Computed values

Formula  Space group  System  Theory  Result  experiment
cubic Ni4Al3Si5  #215  -  DFT (r2SCAN)  formation energy -0.51 eV atom⁻¹  -
CaTi2O5  Cmcm  -  DFT (r2SCAN)  formation energy -3.38 eV atom⁻¹  -
hexagonal MgSb2Se2S2  #186  -  DFT (r2SCAN)  electronic dielectric constant 11.58  -
trigonal BaLa2GeSe2  #164  -  hybrid DFT (HSE06)  HSE06 maximum zone-center phonon frequency without the non-analytical term correction 185 cm-1; IR intensity of the strongest mode (HSE06) 2539 km/mol per formula unit; ΣI_IR/V (all modes, HSE06) 18.86 km/mol per Å³; strongest IR line intensity normalized to the sum of all IR intensities, calculated with HSE06 70 %; HSE06 frequency of the most intense IR mode 104 cm-1  -
tetragonal La2O2Te  #139  -  r2SCANh  V/N 22.4 Å3/atom  volume = 22.13 Å³/atom (diffraction)
tetragonal Cu2BeSiSe4  #82  -  DFT (r2SCAN)  electronic dielectric permittivity εel (r2SCAN meta-GGA) 7.95  -
orthorhombic KInI2  #62  -  r2SCAN with independent particles and HSE06's gap, at long wavelengths  long-wavelength birefringence in the independent-particle approximation 0.708; static refractive index in the independent-particle approximation 2.36  -
monoclinic NiO(OH)  #8  -  r2SCAN+U  density 4.64 g/cc  NiO(OH) (β): density = 4.68 g/cm³
orthorhombic Hf2ZrN4  #63  temperature: 300  Boltzmann equation in the hybrid HSE06  mean phonon thermal conductivity at room temperature from Boltzmann transport with the HSE06 hybrid functional 12.23 W/m-K; smallest eigenvalue of κ_lat (HSE06, phonon BTE, T = 300 K) 7.79 W/m-K; max-to-min anisotropy ratio of the phonon thermal conductivity at room temperature from HSE06 BTE calculations 2.46; mean frequency-normalised phonon linewidth at room temperature from HSE06 Boltzmann transport 1.72 %; fractional contribution of the wave-like channel to κph at room temperature (BTE, HSE06 force constants) 4.00 %  -
GeS  R-3m  -  r2SCAN+D4  computed band gap 0.31 eV  GeS (orthorhombic layered, Pnma): band gap = 1.69 eV (80 K, optical absorption)
LaInBiAs  P21/m  (101) surface  r2SCAN+rVV10  E_surf 0.71 J/m2  -
Mg2TiNi2  P-3m1  -  DFT (r2SCAN)  formation energy -0.14 eV atom⁻¹  -